r2SCAN run on lead (space group Fm-3m) finished: V/N = 31.2 Å³/atom [experiment: volume 30.32 Å³/atom (diffraction)]